Calculated properties

ZnCd3SSeTe2 (Pmm2, No. 25) was studied in GGA-PBE, where its volume equals 30 Å³ per atom. The (100) surface of InBi (P4/nmm) (9.8 Å film) was studied in GGA-PBEsol (remark: doubtful), where its density of states within about 0.2 eV of the Fermi level equals 0.407 states/eV per atom. Within PET-MAD-S 1.6 (machine-learned potential), a (010)-oriented surface of GeSi2N4 (P2_1/m, No. 11) (4.4 Å thick film) is found to have a surface energy of 2.8 J/m². SnHfO3 (R-3, No. 148) was studied in LDA (remark: doubtful: it includes the strain energy of another functional's geometry), where its formation energy equals -2.8 eV per atom. A (110)-oriented surface of stishovite (SiO2) (P4_2/mnm, No. 136) (6.0 Å thick film) was studied in RPBE, where its calculated band gap equals 4.0 eV. Measurements on bulk SiO2 (P42/mnm) find an optical gap of 8.75 eV (single crystal, 290 K, optical absorption threshold). Within GGA-PBE, Ba2CoMnO5 (P4/mmm, No. 123) is found to have a density of 6.155 g/cm³, a mean distance to the nearest neighbour of 2.116 Å, a lattice constant a of 5.636 Å, a lattice constant c of 3.979 Å and a mean distance from Ba to its 10 nearest neighbours of 2.818 Å. A sheet of GeSb2Te4 was studied in GGA-PBEsol (remark: doubtful), where its ionization potential equals 4.6 eV. Within LDA, a (110) film of AuPt (about 8 Å thick, with Al for the outermost Au) is found to have a density of states within about 0.2 eV of the Fermi level of 0.430 states/eV per atom. Within r²SCAN, Hf3CN2 (I4/mmm, No. 139) is found to have a formation energy of -1.7 eV per atom. In2Ga4P3Sb3 (Pmm2, No. 25) was studied in GGA-PBE, where its density of states within about 0.4 eV of the Fermi level equals 0.046 states/eV per atom. Within PBE+D3, a (001)-oriented surface of NaCl-type NaBr (5.9 Å thick film) is found to have an electron affinity of 2.1 eV. As measured, NaBr (Fm-3m) has an electron affinity of 0.4 eV (experimental parameter quoted from the review by Poole et al.). The (001) surface of HfO2 (Pbca) (15.2 Å film) was studied in PBE0@PBE, where its calculated band gap equals 6.3 eV. Experimentally, bulk HfO2 (phase not stated) has a band gap of 5.93 eV. Within GGA-PBE, the (001) surface of rock-salt ZrN (Fm-3m) (9.2 Å film) is found to have a surface energy of 1.4 J/m². A (010)-oriented surface of Zr3TiN2 (Amm2, No. 38) (11.5 Å thick film) was studied in MACE-MPA-0 (machine-learned potential), where its surface energy equals 2.0 J/m². Within GGA-PBEsol, a (010)-oriented surface of BeCd2SSe2 (Imm2, No. 44) (6.1 Å thick film) is found to have an ionization potential of 5.2 eV. Within r²SCAN, In2Ga3AlSb5As (Cm, No. 8) is found to have an energy of mixing from In2Ga3AlAs6 and In2Ga3AlSb6 in the Cm structure of 20.41 meV/atom. Within rev-vdW-DF2, a (11-20)-oriented surface of AlVC2 (P3m1, No. 156) (6.8 Å thick film) is found to have a calculated smallest direct gap of 0.566 eV. Within r²SCAN, a (110) film of InP (about 8 Å thick, with N for the outermost P) is found to have an ionization potential of 5.0 eV. Within r2SCAN+SOC, theta-TaN (P-6m2) is found to have a density of states within about 0.4 eV of the Fermi level of 0.033 states/eV per atom. A neutral Zn vacancy (V_{Zn}) (next to 3 Pd and 9 Zn) in PdZn3 (P-6m2, No. 187) (36-atom supercell) was studied in GGA-PBEsol, where its density of states within about 0.4 eV of the Fermi level equals 0.373 states/eV per atom. Within GGA-PBE, a (110)-oriented surface of chalcopyrite ZnSnP2 (5.9 Å thick film) (remark: doubtful: so small a gap may close between the k-points) is found to have a calculated band gap of 0.1 eV. Experimentally, bulk ZnSnP2 (I-42d) has a band gap of 1.66 eV. Ti2P (P31m, No. 157) was studied in GGA-PBEsol (remark: doubtful), where its density of states within about 0.4 eV of the Fermi level equals 0.741 states/eV per atom. Ge2STe (Cm, No. 8) was studied in HSE06@PBE, where its calculated band gap equals 1.1 eV. CsKNaAlH6 (F-43m, No. 216) was studied in r²SCAN, where its formation energy equals -0.3 eV per atom. A (11-20)-oriented surface of CdSnSb2 (R3m, No. 160) (6.9 Å thick film) was studied in GGA-PBE, where its density of states within about 0.2 eV of the Fermi level equals 0.548 states/eV per atom. Within GGA-PBEsol, a (100)-oriented film of TaWMo (thickness t ≈ 8 Å (ordered-cell indices), Nb substitution at the outermost Mo sites) is found to have a mean distance to the nearest neighbour of 2.603 Å, a height between the outermost atoms of 6.385 Å and a distance from a replaced site to the nearest atom of the rest of the film of 2.606 Å. YHf2Zr (Pmm2, No. 25) was studied in GGA-PBE, where its density of states within about 0.4 eV of the Fermi level equals 1.005 states/eV per atom. Within GGA-PBE, TiCoNiSi6 (I4mm, No. 107) is found to have a density of states within about 0.2 eV of the Fermi level of 0.330 states/eV per atom. Within r²SCAN, hcp Mg (P6_3/mmc, No. 194) is found to have a density of states within about 0.4 eV of the Fermi level of 0.355 states/eV per atom. A (010)-oriented surface of SnSiO4 (Cmmm, No. 65) (9.6 Å thick film) was studied in HSE06@PBE, where its ionization potential equals 8.3 eV. A (110)-oriented surface of tetrataenite (NiFe) (5.2 Å thick film) was studied in GGA-PBEsol (remark: doubtful), where its spin polarisation near the Fermi level equals -58.92 %. NaLi3H8O4Cl4 (C2/m) was studied in r²SCAN, where its formation energy equals -1.5 eV per atom.